{"compound": "potassium aluminate (KAlO2)", "space_group": "P6_3/mmc", "method": "DFT-r2SCAN", "computed minimum direct band gap [eV]": 5.412}
{"compound": "C6H22Cl4N2Sn", "space_group": "P-1", "method": "HSE06+D3(BJ)", "computed minimum direct band gap [eV]": 5.724}
{"compound": "C12H14Cl4N4O2Pt", "space_group": "P-1", "system": "external pressure of 4.5 GPa", "method": "HSE06+D3(BJ)", "computed minimum direct band gap [eV]": 2.723}
{"compound": "carbon ditelluride (CTe2)", "space_group": "Pbcn", "system": "biaxially strained by +0.8% in the (001) plane", "method": "HSE06+D3", "computed minimum direct band gap [eV]": 1.659, "hole conductivity effective mass (directional harmonic mean) [m_0]": 0.513, "strain energy per atom [meV atom⁻¹]": 0.094, "mean in-plane stress σ_∥ (positive = tensile) [GPa]": 0.058}
{"compound": "In3GaTeSe2S", "space_group": "P2/m", "system": "+0.75% shear strain between [100] and [010]", "method": "HSE06+D3", "computed minimum direct band gap [eV]": 1.192, "strain energy per atom [meV atom⁻¹]": 0.126, "shear component of the stress tensor [GPa]": 0.185}
{"compound": "germanium carbide (GeC)", "space_group": "P3m1", "system": "external pressure of 2 GPa", "method": "DFT-PBEsol", "computed minimum direct band gap [eV]": 3.270}
{"compound": "Mg2SSe", "space_group": "I-42d", "method": "DFT (LDA)", "computed minimum direct band gap [eV]": 2.721}
{"compound": "Ba2Al2O5", "space_group": "P4/mmm", "method": "WC", "computed minimum direct band gap [eV]": 1.034}
{"compound": "PN2Cl5", "space_group": "P1", "system": "external pressure of 1.5 GPa", "method": "HSE06+D3", "computed minimum direct band gap [eV]": 4.509, "hole conductivity effective mass (directional harmonic mean) [m_0]": 3.438}
{"compound": "silver gallium telluride (AgGaTe2)", "space_group": "P-4m2", "observed": "AgGaTe2 (chalcopyrite, I-42d): band gap = 1.32 eV (298 K, direct)", "method": "DFT-HSE06", "computed minimum direct band gap [eV]": 0.532}
{"compound": "MgBePbGeAs4", "space_group": "C2", "method": "GW (G0W0 from r2SCAN)", "remark": "doubtful", "computed minimum direct band gap [eV]": 0.627}
{"compound": "SiGe3", "space_group": "P3m1", "system": "biaxially strained by +3% in the (0001) plane", "method": "HSEsol", "computed minimum direct band gap [eV]": 0.269}
{"compound": "CoGa2O6", "space_group": "Pnnm", "system": "spins alternating (001) planes", "method": "DFT-HSE06", "computed minimum direct band gap [eV]": 0.712, "largest local spin magnetic moment μ_spin [Bohr magnetons]": 0.823}
{"compound": "KAlSe2", "space_group": "I-42d", "system": "external pressure of 6 GPa", "method": "MN15", "computed minimum direct band gap [eV]": 5.150}
{"compound": "Ba3CdO4", "space_group": "Cmmm", "method": "DFT-HSE06", "computed minimum direct band gap [eV]": 2.980}
{"compound": "C8H7NO2", "space_group": "P21", "method": "r2SCAN+D3(BJ)", "computed minimum direct band gap [eV]": 2.756}
{"compound": "YScSe2O6F2", "space_group": "Pm", "system": "+0.8% biaxial strain in the (010) plane", "method": "DFT-HSE06", "computed minimum direct band gap [eV]": 5.339}
{"compound": "PbSnS2", "space_group": "Amm2", "method": "DFT-HSE06", "computed minimum direct band gap [eV]": 1.327}
{"compound": "AgGaOS", "space_group": "P21/c", "method": "evGW0@r2SCAN", "computed minimum direct band gap [eV]": 2.177, "median energy of optical transitions [eV]": 7.217}
{"compound": "LiTiPtGa", "space_group": "F-43m", "method": "DFT-HSE06", "computed minimum direct band gap [eV]": 2.223, "hole conductivity effective mass (directional harmonic mean) [m_0]": 0.891, "median energy of optical transitions [eV]": 3.529}
{"compound": "1T-hafnium diselenide", "system": "+1.12% shear deformation between [11-20] and [1-100]", "observed": "unstrained HfSe2 (1T, P-3m1): smallest direct gap = 2.02 eV (reflectivity)", "method": "evGW@r2SCAN", "computed minimum direct band gap [eV]": 2.623}
{"compound": "Ag2ZnSiSSe3", "space_group": "Cm", "system": "biaxially strained by -2.4% in the (001) plane", "method": "evGW0@r2SCAN", "computed minimum direct band gap [eV]": 2.010}
{"compound": "CsCuF6", "space_group": "R-3", "method": "DFT-HSE06", "computed minimum direct band gap [eV]": 2.965}
{"compound": "C12H12N2Se2", "space_group": "P-1", "method": "GLLB-SC", "computed minimum direct band gap [eV]": 3.448}
{"compound": "KGaPbS4", "space_group": "I-4", "system": "keeping the KGaSnS4 lattice", "method": "DFT-PBEsol", "computed minimum direct band gap [eV]": 1.854}
{"compound": "K4Au2PBi", "space_group": "Amm2", "system": "under uniaxial strain of +2% in the [100] direction", "method": "DD-r2SCANH", "computed minimum direct band gap [eV]": 1.857}
{"compound": "Al2B4As3PSb2", "space_group": "Cm", "system": "under uniaxial strain of +3% in the [010] direction", "method": "DFT (LDA)", "computed minimum direct band gap [eV]": 0.378}
{"compound": "gallium(III) telluride (Ga2Te3)", "space_group": "P6_1", "method": "GW (G0W0 from r2SCAN)", "computed minimum direct band gap [eV]": 1.694}
{"compound": "Li3RhH6", "space_group": "C2/m", "method": "WC", "computed minimum direct band gap [eV]": 3.570}
{"compound": "Cs4KCuO2Se", "space_group": "P4/mmm", "method": "SCAN+rVV10", "computed minimum direct band gap [eV]": 1.031}
{"compound": "K3Na2AuO2Te", "space_group": "P-4m2", "system": "biaxially strained by +2% in the (001) plane", "method": "DFT-HSE06", "computed minimum direct band gap [eV]": 2.838, "hole conductivity effective mass (directional harmonic mean) [m_0]": 1.208, "strain energy per atom [meV atom⁻¹]": 3.319, "mean in-plane stress σ_∥ (positive = tensile) [GPa]": 0.946}
{"compound": "MgZnNa4Si2Se8", "space_group": "Amm2", "system": "at 2 GPa", "method": "HSE12s", "computed minimum direct band gap [eV]": 2.377}